C16H10HgN4S4 (C2), -0.8% biaxial strain in the (001) plane by HSE06+D3 -> atomic volume 13 Å³ per atom [measured: unstrained C16H10HgN4S4 (C2): volume = 12.51 Å³/atom (105 K, diffraction)]
trigonal VTi2SiC4 (P3m1) by PET-OMat-S (machine-learned potential) -> B0 175 GPa
tetragonal InGa2 (I4/mmm) by HSE06 (remark: doubtful: the k-mesh, or the interpolation on it, may be too coarse) -> atomic volume 21 Å³ per atom
beta-O, -2% isotropic strain within the (0001) plane by HSEsol -> calculated bandgap energy 4.1 eV
tetragonal V5WFe4 (P4/mmm) by PBEsol -> isotropic aggregate VP 6.076 km/s, S-wave velocity of the polycrystalline material 2.868 km/s, Debye temperature (elastic) 419.2 K
Ca2ZnSO6 (R-3) by PBEsol -> calculated bandgap energy 2.1 eV
triclinic Ag4Zn2SnSiO8 (P1), -0.8% isotropic strain within the (100) plane by PBEsol -> strain energy per atom 0.779 meV/atom, mean in-plane normal stress in the tension-positive convention -0.997 GPa
monoclinic LaGaSe2 (Cm) by optB88-vdW -> atomic volume 26 Å³ per atom
monoclinic BiSeI (P2_1/m) by LDA (remark: doubtful: it includes the strain energy of another functional's geometry) -> formation enthalpy -0.6 eV atom⁻¹ [measured: BiSeI (Pnma): formation enthalpy = -102.7 kJ/mol, or -0.3548 eV/atom (powder, 298 K, EMF of concentration cells)]
rhombohedral LaH2I (R-3m) by DD-r2SCANH -> calculated bandgap energy 3.6 eV
CS2 (Pa-3) by r2SCAN+rVV10 -> structural energy difference relative to the Cmce form 1386 meV/atom
rhombohedral Hg3Zn2S5 (R3m), -1% isotropic strain within the (11-20) plane by MACE-MPA-0+D3(BJ) (machine-learned potential) -> strain energy per atom 1.393 meV/atom, mean in-plane normal stress in the tension-positive convention -0.957 GPa
cubic MgO (Pm-3m) by TPSS -> conduction-band effective mass 0.27 m0
tetragonal CaRu2BGe2 (P4/mmm) by r2SCAN -> density of states within about 0.2 eV of the Fermi energy 0.331 states/eV per atom
cubic CSe2 (Pa-3), at 1.5 GPa by vdW-DF2 (remark: without LO-TO splitting) -> ω_max(Γ) 1212 cm^-1
tetragonal CuAlTe2 (P4_2/m) by HSE06 -> atomic volume 34 Å³ per atom